{"compound": "CNNbTi", "space_group": "P3m1", "method": "PET-OMat-S (machine-learned potential)", "bulk modulus [GPa]": 250}
{"compound": "Pd", "space_group": "Fm-3m", "system": "+0.75% biaxial strain in the (001) plane", "method": "r²SCAN", "volume [Å³ per atom]": 14.9, "measured": "unstrained Pd (Fm-3m): volume = 14.71 Å³/atom (diffraction)"}
{"compound": "LaZn5", "space_group": "P6/mmm", "method": "PET-OMat-S (machine-learned potential)", "formation energy [eV per atom]": -0.32, "measured": "formation enthalpy = -188.4 kJ/mol, or -0.3254 eV/atom (powder, 298 K, solution calorimetry in liquid tin)"}
{"compound": "rocksalt CaO", "space_group": "Fm-3m", "system": "-0.8% axial strain in the [111] direction", "method": "GLLB-SC", "mean electron effective mass [electron masses]": 0.63, "measured": "unstrained CaO (phase not stated): electron mass = 0.68 m_e (700 to 800 K, polaron, Hall mobility)"}
{"compound": "N2SiZn", "space_group": "R-3m", "system": "+1.6% biaxial strain parallel to (0001), zero out-of-plane strain", "method": "PET-OMAD-S (machine-learned potential)", "energy relative to the unstrained cell [meV/atom]": 9.329, "mean in-plane stress, positive in tension [GPa]": 10.67}
{"compound": "B2 AuZn", "system": "at a pressure of 10 GPa", "method": "PBEsol", "density of states within about 0.2 eV of the Fermi level [states/eV per atom]": 0.230, "mean Fermi velocity [10⁵ m/s]": 14.65, "Drude plasma energy (mean over directions) [eV]": 9.697, "resistivity times mean free path, ρλ (mean over directions) [10⁻¹⁶ Ω m²]": 7.894}
{"compound": "GePt2Si", "space_group": "P4/mmm", "system": "lattice fixed to that of Ru2GeSi", "method": "PBEsol", "mean distance to the nearest neighbour [Å]": 2.526, "mean distance from the Pt site to its 14 nearest neighbours [Å]": 2.731}
{"compound": "face-centered cubic Ir", "system": "+3% (001) biaxial strain", "method": "PBE", "density of states within about 0.2 eV of the Fermi level [states/eV per atom]": 1.026, "mean Fermi velocity [10⁵ m/s]": 7.164, "Drude plasma energy (mean over directions) [eV]": 10.16, "Drude plasma energy (in the basal plane) [eV]": 10.29, "Drude plasma energy (along c) [eV]": 9.902, "resistivity times mean free path, ρλ (mean over directions) [10⁻¹⁶ Ω m²]": 3.779, "measured": "Ir (Fm-3m): product of resistivity and mean free path = 3.8 10⁻¹⁶ Ω m² (film, 295 K, by Fuchs' model, Fuchs-Sondheimer fit of resistivity against thickness)"}
{"compound": "SiTaC2", "space_group": "R-3m", "method": "PET-MAD-S 1.6 (machine-learned potential)", "elastic constant C44 [GPa]": 111.3, "Poisson's ratio (Hill average)": 0.283, "longitudinal speed of sound in a polycrystal [km/s]": 6.686, "transverse speed of sound in a polycrystal [km/s]": 3.680, "elastic Debye temperature [K]": 569.7}
{"compound": "C2NbSi", "space_group": "P63mc", "method": "PBEsol", "elastic constant C33 [GPa]": 394.4, "elastic constant C44 [GPa]": 42.23, "Poisson's ratio (Hill average)": 0.321, "longitudinal speed of sound in a polycrystal [km/s]": 7.895, "transverse speed of sound in a polycrystal [km/s]": 4.053, "elastic Debye temperature [K]": 587.9}
{"compound": "Al3P2Sb", "space_group": "P3m1", "method": "r²SCAN", "theoretical band gap [eV]": 0.48}
{"compound": "C3HfZr2", "space_group": "I4/mmm", "method": "r²SCAN", "density of states within about 0.2 eV of the Fermi level [states/eV per atom]": 0.121, "Drude plasma energy (mean over directions) [eV]": 3.106, "Drude plasma energy (in the basal plane) [eV]": 3.076, "Drude plasma energy (along c) [eV]": 3.164, "resistivity times mean free path, ρλ (mean over directions) [10⁻¹⁶ Ω m²]": 34.00, "resistivity times mean free path, ρλ (in the basal plane) [10⁻¹⁶ Ω m²]": 35.30}
{"compound": "CuLi3", "space_group": "Pm-3m", "method": "r²SCAN", "bulk modulus [GPa]": 27}
{"compound": "rocksalt NTi", "space_group": "Fm-3m", "system": "+1.2% axial strain in the [001] direction", "method": "GFN1-xTB (tight binding)", "volume [Å³ per atom]": 9.2, "measured": "unstrained NTi (Fm-3m): volume = 9.51 Å³/atom (diffraction)"}
{"compound": "InAl2As3", "space_group": "P3m1", "method": "LDA", "volume [Å³ per atom]": 24.0}
{"compound": "Hf2N2S", "space_group": "P-3m1", "system": "at a pressure of 3 GPa", "method": "PBEsol", "remark": "doubtful", "mean lattice thermal conductivity at 300 K [W/(m K)]": 15.23, "lattice thermal conductivity across the c axis at 300 K [W/(m K)]": 17.78, "mean lattice thermal conductivity at 300 K with a single isotope of each element [W/(m K)]": 15.45}